Simulation summary

We ran hybrid DFT (HSE06) on BaTeO3 [R3c] and found that its cell volume per atom is 18.0 Å^3/atom. Experiment gives BaTeO3 (P21/m) a volume of 18.76 Å³/atom (diffraction).

We ran r²SCAN+rVV10 on NbRhTe2 [Cmce] and found that its cell volume per atom is 23.9 Å^3/atom.

We ran r²SCAN+rVV10 on TlKO2 [R-3m] and found that its cell volume per atom is 15.5 Å^3/atom.

We ran DFT (r2SCAN) on Re7Sr4O28Cl [P2] and found that its cell volume per atom is 21.8 Å^3/atom.

When Rb2HgBr2F2 [I4/mmm] is calculated with r²SCAN+rVV10, the cell volume per atom is 25.9 Å^3/atom.

We ran r²SCAN+rVV10 on rhombohedral NbLiO3 [R3c] and found that its cell volume per atom is 10.5 Å^3/atom. Experiment gives it a volume of 10.62 Å³/atom (293 K, diffraction).

When PbIBr [Aem2] is calculated with rev-vdW-DF2, the cell volume per atom is 33.7 Å^3/atom.

We ran DFT (PBE) on LiGa2SbO6 [R3] and found that its cell volume per atom is 10.5 Å^3/atom.